Ba2TeSeO6 [Pm] by SevenNet-l3i5 (machine-learned potential) (remark: without LO-TO splitting) => highest optical phonon frequency at Γ 757 cm^-1
LuNi2Si2 [I4/mmm] by PET-MAD-S 1.6 (machine-learned potential) (remark: without LO-TO splitting) => highest optical phonon frequency at Γ 393 cm^-1
TaBiC2 [P63mc] by PET-OMAD-S+D3(BJ) (machine-learned potential) (remark: doubtful: it relaxed to a cell whose proportions differ from the given one's by over 8%; without LO-TO splitting) => highest optical phonon frequency at Γ 766 cm^-1
AlMoN2 [P-3m1] by PBEsol (remark: without LO-TO splitting) => highest optical phonon frequency at Γ 722 cm^-1
BaTiO3 [Amm2], -1.2% biaxial strain in the (100) plane by SevenNet-l3i5 (machine-learned potential) (remark: without LO-TO splitting) => highest optical phonon frequency at Γ 535 cm^-1 [experiment: unstrained BaTiO3 (Amm2): highest zone-centre phonon 532 cm⁻¹ (Raman scattering)]
ZnPdMg2 [P4/mmm], uniaxial ε_[001] = +1%, ε⊥ = 0 by revPBE (remark: without LO-TO splitting) => highest optical phonon frequency at Γ 269 cm^-1
cubic CaZrO3 [Pm-3m], at 3 GPa by PET-OMat-S (machine-learned potential) (remark: without LO-TO splitting) => highest optical phonon frequency at Γ 607 cm^-1
YLa3C [Pm-3m] by PET-MAD-S 1.6 (machine-learned potential) (remark: without LO-TO splitting) => highest optical phonon frequency at Γ 163 cm^-1
ordered AlTe0.5Se0.5 [P-6m2] by PET-OMAD-S+D3(BJ) (machine-learned potential) (remark: without LO-TO splitting) => highest optical phonon frequency at Γ 445 cm^-1
aluminum antimonide (AlSb), -3.6% (001) biaxial strain by LDA (remark: without LO-TO splitting) => highest optical phonon frequency at Γ 334 cm^-1 [experiment: unstrained AlSb (F-43m): highest zone-centre phonon 319 cm⁻¹ (infrared reststrahlen reflectivity)]
B32 CdLi by LDA (remark: without LO-TO splitting) => highest optical phonon frequency at Γ 375 cm^-1
MoSSe, 2D slab, -1.5% in-plane biaxial strain by PBEsol (remark: without LO-TO splitting) => highest optical phonon frequency at Γ 433 cm^-1